Calculated properties

* Ag2CdSnSe4 (space group Aem2): PET-OMat-S (machine-learned potential) isotropic aggregate VS 1.478 km/s, elastic-constant Debye temperature TD 160.8 K
* Hf₂NbWC₄ (space group No. 12): LDA (VWN) density of states within about 0.2 eV of the Fermi energy 0.325 states/eV per atom
* Zr3As (space group I-4), on the lattice of Zr3Sb: r²SCAN ⟨dNN⟩ 2.867 angstrom, As-site bond length averaged over the 9 nearest neighbours 2.958 angstrom
* Zn₄SSe₂Te (space group No. 25): GGA-PBEsol a-axis length 4.018 angstrom, lattice parameter b 8.050 angstrom, cell length c 5.646 angstrom, density ρ 5.266 g/cm3, ⟨dNN⟩ 2.407 angstrom, d_min(Se–first shell) 2.443 angstrom
* YWO4 (space group Cmmm), -1.5% biaxial strain in the (010) plane: r²SCAN atomic volume 12.7 Å³/atom
* Ga₆AlN₂As₅ (space group No. 8), uniaxially strained by -3.6% along [010], zero transverse strain: r²SCAN strain energy per atom 13.84 meV/atom, uniaxial stress (tension positive) -6.762 GPa
* Nb2MoReS8 (space group P3m1): HSE (remark: doubtful: it includes the strain energy of another functional's geometry) enthalpy of formation -0.90 eV per atom
* In₄As₃Sb (space group No. 115): r²SCAN shear modulus (VRH average) 26.01 GPa, Young's modulus E in the Hill approximation 67.09 GPa, elastic stiffness coefficient c11 92.79 GPa, elastic stiffness coefficient c12 25.86 GPa, elastic stiffness coefficient c13 41.52 GPa, elastic stiffness coefficient c33 75.47 GPa
* Ta₆WMo (space group No. 139), biaxial ε∥ = +0.5%, (110) plane: GGA-PBEsol density of states within about 0.2 eV of the Fermi energy 1.075 states/eV per atom, strain energy per atom 0.942 meV/atom, average in-plane stress (σxx + σyy)/2 (tensile > 0) 1.603 GPa
* IrNi₂Sn (space group No. 123): HSE (remark: doubtful: it includes the strain energy of another functional's geometry) enthalpy of formation -0.17 eV per atom
* SrAg3 (space group Pmmn): GGA-PBEsol lowest q = 0 optical phonon frequency ν_opt (minus sign if imaginary) 63.54 cm^-1
* NaCl-type InP: WC density of states within about 0.2 eV of the Fermi energy 0.547 states/eV per atom, average electron speed at the Fermi level 7.446 10⁵ m/s
* AgAuGa₂S₄ (space group No. 17): r²SCAN average electron effective mass 0.13 m₀
* C₇H₄BrNO (space group No. 4), P = 1 GPa: HSE06+D3 atomic volume 11.1 Å³/atom; vs experiment: C7H4BrNO (P21) at ambient pressure: volume 11.71 Å³/atom (100 K, diffraction)
* Fe₂Mn₅Ni₃ (space group No. 12), using the Fe₂Pt₅Ni₃ cell parameters: r²SCAN total magnetic moment per atom 2.64 μB per atom
* MnTe (space group No. 216): MACE-MPA-0 (machine-learned potential) (remark: not the ground state) bulk elastic modulus 37 GPa; vs experiment: MnTe (F-43m): bulk modulus 37 GPa (film, from Brillouin-scattering elastic constants)
* Sr₂PbB₃P₃O₁₅ (space group No. 5), +1% strain applied along the [100] axis: r²SCAN largest B–ligand distance in the first coordination shell 1.521 angstrom, average transverse strain -0.231 %
* La4Li4SiGe3 (space group C2), on the lattice of La4Zn4SiGe3: r²SCAN density of states within about 0.4 eV of the Fermi energy 0.799 states/eV per atom
* HfPtS4 (space group P-3m1): HSE06+D3 computed bandgap energy 1.14 eV
* Pd₄In₃Sn₃ (space group No. 10): GGA-PBEsol density of states within about 0.4 eV of the Fermi energy 0.381 states/eV per atom, energy relative to the ordered P2/c structure -2.189 meV/atom
* chalcopyrite CdSiAs₂, P = 1 GPa: HSE atomic volume 23.6 Å³/atom
* brucite-type H₂FeO₂: rev-vdW-DF2 bulk elastic modulus 58 GPa
* HfSe₂I₂ (space group No. 2): PET-MAD-S 1.6+D3(BJ) (machine-learned potential) enthalpy of formation -1.13 eV per atom
* Mn₂InAl (space group No. 123): GGA-PBEsol lowest q = 0 optical phonon frequency ν_opt (minus sign if imaginary) 122.6 cm^-1